ordered Mg₀.₅Zn₀.₅Se (P4̄m2) / r2SCAN meta-GGA / E_f: -1.14 eV atom⁻¹
Cd3Be3S2Se4 (P3m1) / r2SCAN+D3(BJ)-ATM / E_f: -0.77 eV atom⁻¹
BeAgAuSiS₄ (I4̄) / WC (remark: doubtful: it includes the strain energy of another functional's geometry) / E_f: -0.50 eV atom⁻¹
silicon dioxide (Cc) / r2SCAN+D3(BJ) (remark: doubtful: it includes the strain energy of another functional's geometry) / E_f: -3.02 eV atom⁻¹ [lab value: formation enthalpy = -907.4 kJ/mol (298.15 K, assessed thermochemical data)]